Simulation summary

We ran r²SCAN+rVV10 on wurtzite beryllia and found that its B0 is 228 GPa. In the lab, BeO (P63mc) shows a bulk modulus of 220.1 GPa (298 K, isothermal). When α-terbium metal is calculated with AM05, the B0 is 41 GPa. As measured, it has a bulk modulus of 39.9 GPa. We ran HSEsol on orthorhombic titanium(III) oxychloride (TiOCl) in Pmmn and found that its B0 is 22 GPa. In the lab, it shows a bulk modulus of 31 GPa (orthorhombic layered oxyhalide, ambient-pressure phase, 300 K, synchrotron x-ray powder diffraction). When rhombohedral Na3Li(SO4)2·6H2O in R3c is calculated with revPBE+D3, the B0 is 31 GPa. We ran r²SCAN+rVV10 on gray As in R-3m and found that its B0 is 43 GPa. Measurements on it find a bulk modulus of 63.1 GPa (298 K). We ran r²SCAN+D4 on rock-salt strontium selenide and found that its B0 is 46 GPa. When it is measured, the bulk modulus is 43 GPa (rock-salt). We ran HSEsol on tausonite (strontium titanium oxide) and found that its B0 is 206 GPa. When it is measured, the bulk modulus is 172.03 GPa (perovskite, cubic, 298 K, isothermal, from single-crystal elastic constants, ultrasonic pulse). We ran B3LYP on wurtzite cadmium selenide in P63mc and found that its B0 is 44 GPa. Measurements on CdSe (P63mc) find a bulk modulus of 53 GPa. We ran r²SCAN+D4 on mullite-type Bi2Ga4O9 and found that its B0 is 107 GPa. Experimentally, it has a bulk modulus of 102 GPa (synchrotron powder XRD in diamond anvil cell). We ran BEEF-vdW on Ca3Cr2Si3O12 in Ia-3d and found that its B0 is 139 GPa. Experimentally, Ca3Cr2Si3O12 (Ia-3d) has a bulk modulus of 164.2 GPa (polycrystal, 300 K, X-ray compression). When Gd3Ga5O12 in Ia-3d is calculated with rev-vdW-DF2, the B0 is 160 GPa. In experiments on it, the bulk modulus is 173.02 GPa (garnet, single crystal, 293 K, Hill average of single-crystal constants, adiabatic, ultrasonic pulse). We ran optB86b-vdW, under hydrostatic pressure on 2H-tin(IV) sulfide in P-3m1 and found that its B0 is 25 GPa. In experiments on SnS2 (P-3m1), the bulk modulus is 29 GPa (berndtite, single crystal, isothermal, linear P-V fit to 5 GPa, static compression).